DFT results

We ran HSE on MgSnO3 in Cmcm, No. 63 and found that its volume is 10.8 Å3/atom.
We ran r²SCAN on PbNb2V2O11 in R-3m, No. 166 and found that its volume is 15.1 Å3/atom.
We ran HSE on In2Al3GaAs4Sb2 in P1 and found that its volume is 26.6 Å3/atom.
When La2Ru3RhSi2P2 in C2, No. 5 is calculated with GGA-PBEsol, the volume is 16.9 Å3/atom.
When CdHgSSe in P3m1, No. 156 is calculated with Stillinger-Weber (force field), the volume is 26.4 Å3/atom.
When TiTa8 in I4/mmm, No. 139 is calculated with PET-MAD-S 1.6 (machine-learned potential), the volume is 18.0 Å3/atom.
When rock-salt GaN in Fm-3m, No. 225 is calculated with GGA-PBEsol, the volume is 9.4 Å3/atom. Experiment gives GaN (P63mc) a volume of 11.52 Å³/atom (diffraction).
We ran PET-MAD-S 1.6 (machine-learned potential) on CsRb2Ag3Sb2 in R-3m, No. 166 and found that its volume is 34.9 Å3/atom.
When TaNb3S8 in R3m is calculated with optPBE-vdW, the volume is 20.3 Å3/atom.
We ran GGA-PBEsol on Au8Cu in I4/mmm and found that its volume is 16.4 Å3/atom.
We ran r²SCAN on Sc5RhGa4 in P4/mmm and found that its volume is 18.2 Å3/atom.
We ran PET-OMat-S (machine-learned potential) on Cu2Sn2P3Sb in C2, No. 5 and found that its volume is 23.5 Å3/atom.